Benchmark for GeCN3H6I3 (P21/c)

### Volume
| source | value | notes |
|---|---|---|
| r2SCAN+rVV10 | 18.07 Å³/atom | calculated |
| experiment | 18.71 Å³/atom | 293 K, diffraction |